compound; symmetry; system; functional; remark; result; lab value
barium titanium tin oxide Ba3Ti2SnO9; Pmm2; +4.5% uniaxial strain along [010], other dimensions held; DFT (PBEsol); -; me* 0.56 m0; -
ordered In0.5Al0.5N; Cm; -; PET-OMAD-S (machine-learned potential); -; bulk elastic modulus 160 GPa; -
platinum cobalt silicide Pt3CoSi4; Pm; -; DFT (PBEsol); -; E_form -0.74 eV/atom; -
hafnium titanium niobium nitride HfTi2NbN4; P4mm; -; PET-MAD-S 1.6 (machine-learned potential); -; cell volume per atom 10.5 Å^3/atom; -
ordered Ge0.7Si0.3; R3m; -; PET-OMAD-S (machine-learned potential); -; bulk elastic modulus 71 GPa; -
LuGaPb; Imma; -; revPBE+D3(BJ); doubtful: it includes the strain energy of another functional's geometry; E_form -0.18 eV/atom; -
KLaHfPbO6; F-43m; -; DFT (PBEsol); -; cell volume per atom 14.3 Å^3/atom; -
copper zinc oxide CuZnO2; P3m1; -; DFT (PBEsol); -; E_form -0.94 eV/atom; -
tantalum niobium oxide TaNbO5; P2/m; +1% biaxial strain in the (100) plane; r2SCAN meta-GGA; -; "orientationally averaged effective hole mass (harmonic average) 1.762 m0; strain energy Es 2.382 meV atom⁻¹; mean biaxial stress (tension positive) 3.393 GPa"; -
Ni2PAsSe6; Cm; -2.4% biaxial strain in the (001) plane; rev-vdW-DF2; -; "cell length a 6.082 Å; unit cell dimension b 10.53 Å; cell parameter along the c axis 6.550 Å; theoretical density 5.706 g/cm^3; average nearest-neighbor distance 2.341 Å; shortest P nearest-neighbour distance 2.247 Å"; -
cesium platinum sulfide CsPt2S3; R-3m; -; DFT (PBEsol); -; theoretical lowest direct band-gap energy E_dir 1.277 eV; -
zirconium selenide ZrSe2; P21/c; -; DFT (PBEsol); -; theoretical lowest direct band-gap energy E_dir 0.536 eV; ZrSe2 (P-3m1): smallest direct gap 1.61 eV